Simulation summary

Compound; Space group; Case; Theory; Remark; Result; experimental value
Sc3InN4; P4/mmm; +2% uniaxial strain along [100]; GGA-PBEsol; -; "energy relative to the unstrained cell 4.899 meV/atom; uniaxial stress, positive in tension 6.852 GPa"; -
Nd2O6VZn; P4/mmm; -; GGA-PBEsol; -; formation energy -2.66 eV/atom; -
CInV2; P63/mmc; -; LDA; -; density of states within about 0.2 eV of the Fermi level 0.646 states/eV per atom; -
RuCo2NiSi8; C2/m; +1% biaxial strain in the (010) plane; revPBE; -; "energy relative to the unstrained cell 1.897 meV/atom; mean in-plane stress, positive in tension 1.960 GPa"; -
cubic perovskite yttrium orthoaluminate; Pm-3m; -; GGA-PBE; -; formation energy -3.17 eV/atom; YAlO3 (perovskite, Pnma): formation enthalpy = -1813.4 kJ/mol (298 K)
F4KNaNi; I4mm; (001) plane strained biaxially by +1.2%; PBE+U; -; net magnetic moment 0.29 μB/atom; -
S6Sn2Zr; -; free-standing 2D crystal; GGA-PBE; -; computed band gap 0.86 eV; -
PdPtSbAs; P3m1; -; PET-OMAD-S (machine-learned potential); -; volume 19.0 Å³/atom; -
nickel(II) oxide; -; free-standing 2D crystal, ε_biax = +2% in plane; GGA-PBE; doubtful; density of states within about 0.2 eV of the Fermi level 0.708 states/eV per atom; -
Pd5PtSi3; Amm2; +2.25% uniaxial strain parallel to [001]; GGA-PBE; -; "longest distance from Pt to its first shell of neighbours 2.490 Å; mean transverse strain -0.904 %"; -
Ge2Th3; P4/mbm; -; SevenNet-l3i5 (machine-learned potential); -; formation energy -0.70 eV/atom; -
FeSeTe; Pmn21; -1.5% uniaxial strain parallel to [010]; GGA-PBE; -; volume 19.3 Å³/atom; -
Si5Sn2; R3m; -; r2SCAN+rVV10; -; density of states within about 0.4 eV of the Fermi level 0.117 states/eV per atom; -
cubic cesium lead fluoride; -; +0.75% uniaxial strain parallel to [001]; GGA-PBEsol; -; computed smallest direct gap 2.506 eV; -
Ba2O6OsZn; Fm-3m; -; MACE-MPA-0 (machine-learned potential); -; formation energy -2.04 eV/atom; -
CoFe5Mn; Cm; (100) plane strained biaxially by +1.5%; SevenNet-l3i5 (machine-learned potential); -; volume 11.6 Å³/atom; -
B2 cobalt aluminide; -; -; LDA; doubtful: it includes the strain energy of another functional's geometry; formation energy -0.68 eV/atom; formation enthalpy = -26.4 kcal/mol (CsCl type)
ruthenium(III) bromide; P63/mcm; (0001) plane strained biaxially by +2.4%; LDA; -; volume 24.1 Å³/atom; unstrained RuBr3 (P63/mcm): volume = 26.69 Å³/atom (293 K, diffraction)
GaAl3PSbAs2; Amm2; -; GGA-PBE; -; "lattice constant a 4.101 Å; lattice constant b 8.217 Å; lattice constant c 11.58 Å; density 3.857 g/cm³; mean distance to the nearest neighbour 2.465 Å"; -
silica; Pna21; -; non-SCC DFTB (tight binding); -; volume 13.9 Å³/atom; SiO2 (P3221): volume = 13.03 Å³/atom (diffraction)
ScVZr2; Pmm2; -; GGA-PBEsol; -; net magnetic moment 0.25 μB/atom; -
HfSTe; -; free-standing 2D crystal, ε_biax = +0.5% in plane; GGA-PBEsol; -; "energy relative to the unstrained cell 0.269 meV/atom; mean in-plane stress, positive in tension 0.377 N/m"; -
RuSi2; Fm-3m; same cell size and shape as NiSi2; WC; -; "density of states at the Fermi level 0.709 states/eV per atom; mean Fermi velocity 5.710 10⁵ m/s"; -
GaIn2PSb2; Imm2; -; PBE+D3; doubtful: it includes the strain energy of another functional's geometry; formation energy -0.13 eV/atom; -